When Li3OsO4 [C2/c, no. 15] is calculated with r2SCAN meta-GGA, the atomic volume is 9.0 A^3/atom.
We ran r2SCAN meta-GGA on Sc2Rh5ZnB2 [P4/mmm, no. 123] and found that its atomic volume is 13.8 A^3/atom.
When glaserite-type K3LuV2O8 is calculated with r2SCAN meta-GGA, the atomic volume is 15.9 A^3/atom. Measurements on it find a volume of 16.07 Å³/atom (293 K, diffraction).
We ran r2SCAN+U on Ni4MnO5 [P63/mmc] and found that its atomic volume is 9.5 A^3/atom.